Computed values

Crystal  Symmetry  experiment  Method  Remark  Volume per atom [Å³/atom]
Al2NiAg  P2/m  -  DFT (PBE)  -  14.6
GeSiO4  C2/m  -  SevenNet-0 (machine-learned potential)  -  9.8
FeMo₂  P3̄m1, trigonal  -  DFT (PBEsol)  -  14.0
Sc₂InYN₄  Cmmm, orthorhombic  -  PET-OMAD-S+D3(BJ) (machine-learned potential)  -  12.0
AlPO₄  P2₁, monoclinic  AlPO4 (P3121): volume 12.86 Å³/atom (diffraction)  DFT (PBE)  -  16.2
KBi₄O₆I  P6/mmm, hexagonal  -  SevenNet-0 (machine-learned potential)  -  27.4
Si₄CSn₃  Pmm2, orthorhombic  -  DFT (PBE)  -  22.4
Cd2ZnTe3  I-4m2  -  DFT (PBEsol)  -  31.7
alpha-SnO  P4/nmm  volume 18.13 Å³/atom (296 K, diffraction)  PBE+D3(BJ)  -  17.5
Si₄SnGe₃  Fmm2, orthorhombic  -  PET-OMat-S (machine-learned potential)  -  23.2
H4FeO2Cl2  C2/m  volume 12.57 Å³/atom (diffraction)  SevenNet-l3i5 (machine-learned potential)  doubtful: it relaxed to a cell whose proportions differ from the given one's by over 8%  13.3
rutile TiO2  P42/mnm  volume 10.39 Å³/atom (diffraction)  DFT (PBE)  -  10.7
W₃Re  Pm3̄n, cubic  -  SevenNet-0 (machine-learned potential)  -  16.1
GeS₂  P4₂/nmc, tetragonal  GeS2 (I-42d): volume 22.88 Å³/atom (diffraction)  PBE+D3(BJ)  -  21.9
Ge₂Bi₂Te₅  Cm, monoclinic  -  r2SCAN meta-GGA  doubtful: the k-mesh, or the interpolation on it, may be too coarse  33.7
hexagonal Pt₂Si  -  Pt2Si (I4/mmm): volume 15.49 Å³/atom (diffraction)  DFT (PBEsol)  -  14.4
Mg₂Si₂As₃P  C2, monoclinic  -  DFT (PBEsol)  -  22.6
Hg₄TiGeSe₈  C2, monoclinic  -  DFT (PBEsol)  -  26.4
CsAuIBr₂  Fmmm, orthorhombic  -  SevenNet-l3i5 (machine-learned potential)  doubtful  39.0
TaSbO₅  Pm, monoclinic  -  AM05  -  14.1
Bi₂OS₂  P4/nmm, tetragonal  -  PBE+D3  -  22.3
Na₂K₂HCl₃  I4/mmm, tetragonal  -  DFT (PBEsol)  -  25.0
KAgO  I4/mmm, tetragonal  volume 22.40 Å³/atom (diffraction)  DFT (PBEsol)  -  21.6
Bi₅SbTe₉  Cm, monoclinic  -  PBE+D3(BJ)  -  33.2
Co  Fm3̄m, cubic  volume 11.17 Å³/atom (diffraction)  DFT (PBEsol)  -  10.5
Si₂GeSn  P3m1, trigonal  -  SevenNet-l3i5 (machine-learned potential)  -  25.0
α-GeSe  Pnma  volume 22.91 Å³/atom (diffraction)  rev-vdW-DF2  -  23.6
Al₄As₃P  Cm, monoclinic  -  PET-OMat-S (machine-learned potential)  -  22.8
CdZn₄SSe₄  Imm2, orthorhombic  -  Stillinger-Weber (force field)  -  23.1
AgCuAl₄  Cmme, orthorhombic  -  r2SCAN meta-GGA  -  15.9
Sb₂S₃  C2/m, monoclinic  Sb2S3 (Pnma): volume 24.41 Å³/atom (diffraction)  rev-vdW-DF2  -  24.7
CsRbSn₄Cl₅Br₅  P1, triclinic  -  DFT (PBE)  -  34.8